LDA run on monoclinic MgB2SeS3 [Cm, #8], (100)-plane biaxial strain: +0.75% finished: strain-induced change in total energy = 0.638 meV per atom, avg. in-plane stress (+ = tension) = 0.878 GPa
PBEsol+DMFT run on hcp Ti finished: maximum long-time d-shell magnetic moment in the paramagnetic phase = 0.151 μ_B, highest instantaneous on-site magnetic moment of the d electrons = 1.676 μ_B, QP mass enhancement = 1.205
TPSSh run on rhombohedral BaSb2Al2O7 [R32, #155], uniaxial strain ε = +1.2% along [11-20] finished: calculated bandgap = 4.17 eV
HSE06 run on tetragonal Ga3BP4 [P-4m2, #115], (001)-plane biaxial strain: +1.5% (remark: without LO-TO splitting) finished: highest-frequency Γ mode without LO–TO splitting = 650 cm^-1
HSE06 run on rhombohedral SnGeBi2Se5 [R3m, #160] (remark: doubtful: the gap is so narrow that the bands may be crossed or inverted) finished: calculated Eg^dir = 0.280 eV
HISS+SOC run on BiSb3STe5 [Pm], +2.4% uniaxial strain along [001] finished: calculated bandgap = 0.18 eV
PET-OMat-S (machine-learned potential) run on trigonal Cd3S2Se [P31m, #157] finished: formation energy per atom = -0.64 eV per atom
GW (G0W0 from PBE) run on tetragonal LiBeP [P4/nmm, #129], uniaxial strain ε = +1.5% along [001] finished: calculated Eg^dir = 2.421 eV
HSE06 run on tetragonal BeGa2SiN4 [I-42m, #121], lattice fixed to that of BeAl2SiN4 finished: calculated Eg^dir = 5.124 eV
PBEsol+DMFT run on tetragonal Hf4CoAg [P4/mmm, #123] finished: maximum long-time d-shell magnetic moment in the paramagnetic phase = 0.535 μ_B, highest instantaneous on-site magnetic moment of the d electrons = 1.508 μ_B, QP mass enhancement = 1.505
SCAN run on MgAl2O4 spinel [Fd-3m, #227] finished: calculated Eg^dir = 6.184 eV
r2SCAN run on tetragonal TiNb2Si2 [P4/mbm, #127] finished: formation energy per atom = -0.82 eV per atom
r2SCAN run on orthorhombic SrMg2Se3 [Immm, #71] finished: calculated Eg^dir = 2.580 eV
GW (G0W0 from PBE) run on half-Heusler TiPtGe [F-43m, #216], biaxially strained by +1.6% in the (001) plane, cell otherwise fixed finished: calculated bandgap = 1.18 eV
PBEsol run on SnSi2Ge3 [Cm], -2% biaxial strain in the (001) plane (remark: without LO-TO splitting) finished: highest-frequency Γ mode without LO–TO splitting = 476 cm^-1
spline MEAM (force field) run on bct Si [I4/mmm, #139] finished: cell volume per atom = 20.8 Å^3/atom [measured: Si (Fd-3m): volume = 20.02 Å³/atom (298 K, diffraction)]
PET-OMAD-S (machine-learned potential) run on monoclinic ordered Mg0.25Cd0.5Hg0.25S0.5Se0.5 [Pm, #6] finished: polycrystalline shear wave velocity = 1.653 km/s, elastic Debye temperature θD = 187.4 K
PBEsol run on trigonal CaSnF6 [P312, #149] finished: εs = 5.6
HSE06 run on trigonal Hf2TiGeC4 [P3m1, #156] finished: calculated bandgap = 1.64 eV
r2SCAN run on La2PSb [P4/mmm] finished: formation energy per atom = -1.59 eV per atom
rev-vdW-DF2 run on monoclinic Rb2Ag2ThS4 [C2/m, #12] (remark: doubtful: it includes the strain energy of another functional's geometry) finished: formation energy per atom = -1.30 eV per atom
PBEsol run on tetragonal ordered Sn0.3Si0.7 [I-4m2, #119], uniaxial strain ε = -1.5% along [110] finished: softest optical mode frequency at q = 0 (negative if unstable) = 27.85 cm^-1
HSE06 run on Cd3Mg2STe4 [R3m] finished: formation energy per atom = -0.80 eV per atom
r2SCAN+D3(BJ)-ATM run on Fr3Cs3H2F4 [C2/m] finished: calculated bandgap = 3.28 eV
PET-OMat-S (machine-learned potential) run on tetragonal Rb2AuBr [P4/mmm, #123] finished: formation energy per atom = -1.05 eV per atom
HSEsol run on cubic MgZrRuRh [F-43m, #216] finished: mean density of states in a window of roughly ±0.2 eV centred on EF = 0.464 states/eV per atom, average Fermi velocity = 6.774 10⁵ m/s, Voigt–Reuss–Hill shear modulus = 82.24 GPa, polycrystalline Young's modulus (Hill) = 213.6 GPa, C11 = 298.5 GPa, C12 = 115.7 GPa
PET-OMat-S (machine-learned potential) run on cubic Sn3C5 [P-43m, #215] finished: cell volume per atom = 13.1 Å^3/atom
OFR2 run on AlB2-type HfB2 [P6/mmm], +2.25% biaxial strain in the (10-10) plane finished: cell volume per atom = 10.2 Å^3/atom [measured: unstrained HfB2 (P6/mmm): volume = 9.90 Å³/atom (diffraction)]
TM run on MgNi2Sb [Fm-3m] finished: mean density of states in a window of roughly ±0.2 eV centred on EF = 0.399 states/eV per atom, average Fermi velocity = 6.496 10⁵ m/s
PBEsol+U run on triclinic CuNb2O6 [P-1, #2] (remark: not the ground state; doubtful) finished: effective mass of electrons = 2.09 m0
r2SCAN run on Pt2Mo-type MoNi2, (001)-plane biaxial strain: -1.5% finished: mean density of states in a window of roughly ±0.2 eV centred on EF = 0.660 states/eV per atom, average Fermi velocity = 3.984 10⁵ m/s, strain-induced change in total energy = 7.903 meV per atom, avg. in-plane stress (+ = tension) = -7.128 GPa
r2SCAN-L run on hexagonal LaRhP [P-6m2, #187] finished: cell volume per atom = 20.8 Å^3/atom